Calculated properties

| Crystal | Space group | Case | Functional | Remark | Result | expt. |
|---|---|---|---|---|---|---|
| Ga2Al3Sb5 | R3m | - | LDA | - | mean electron effective mass 0.05 electron masses | - |
| ZrS2 | P42/nmc | - | HSE06@PBE | - | calculated band gap 1.89 eV | ZrS2 (1T octahedral layered, P-3m1): band gap 1.68 eV |
| InGaTe2 | - | freestanding sheet | HSE03 | - | calculated band gap 1.96 eV | - |
| HfZrSiGeTe8 | - | freestanding sheet, uniaxially strained by +2% along a shortest lattice vector | PBE | - | calculated smallest direct gap 0.853 eV | - |
| rhombohedral Ti2NbTa2C5 | No. 160 | -2.25% [0001] uniaxial strain | r2SCAN | - | mean transverse strain 0.528 % | - |
| GST-124 | - | freestanding sheet | revTPSS | doubtful | electron affinity 4.11 eV | - |
| orthorhombic GaAlAsSb | No. 25 | - | PBE | - | elastic Debye temperature 301.4 K | - |
| monoclinic WMoO4 | No. 8 | at 3 GPa | rev-vdW-DF2 | doubtful | mean electron effective mass 0.64 electron masses | - |
| Pt2AuAg | P2/m | - | EAM (force field) | - | shear modulus (Hill average) 46.78 GPa; Young's modulus (Hill average) 130.6 GPa; Poisson's ratio (Hill average) 0.396; longitudinal speed of sound in a polycrystal 3.826 km/s; transverse speed of sound in a polycrystal 1.589 km/s; elastic Debye temperature 214.3 K | - |
| Nb2CN | Pmmm | +2.25% uniaxial strain along [010] | WC | - | density of states within about 0.4 eV of the Fermi level 0.430 states/eV per atom | - |
| cubic cesium hexaiodotellurate(IV) | No. 225 | +2.4% shear, axes [110] and [001] | PBE0@PBE | - | calculated smallest direct gap 2.814 eV | - |
| monoclinic Ti3IrSi4 | No. 6 | (001) plane strained biaxially by -0.8% | r2SCAN | - | lattice constant a 4.876 Å; lattice constant b 3.730 Å; lattice constant c 6.284 Å; density 6.514 g/cm³; mean distance to the nearest neighbour 2.461 Å; shortest distance from Ir to its first shell of neighbours 2.464 Å | - |